Simulation summary

Compound  Space group  Theory  Remark  Result  experiment
La$_3$Si$_2$  #127  DFT (r2SCAN)  -  mean atomic volume 28.2 Å3/atom  -
CsCl-type CoTi  -  optB88-vdW  -  effective isotropic shear modulus μ 63.1 GPa; isotropic modulus of elasticity E 169 GPa; isotropic Poisson ratio ν 0.336; elastic modulus C$_{11}$ 265 GPa; elastic modulus C$_{12}$ 125 GPa; elastic modulus C$_{13}$ 125 GPa  shear modulus 54 GPa, Young's modulus 143 GPa, C11 203 GPa (rectangular parallelepiped resonance), C12 129 GPa (rectangular parallelepiped resonance)
delafossite copper indium oxide  -  rVV10  without LO-TO splitting  highest-frequency Γ mode without LO–TO splitting 627 cm⁻¹  highest zone-centre phonon 678 cm⁻¹ (3-layer polytype, powder, Raman)
HgSO4  Pmn21  revPBE  it relaxed far from the starting structure  E$_f$ -0.83 eV atom⁻¹  formation enthalpy -707.4 kJ/mol (powder, standard thermochemical table)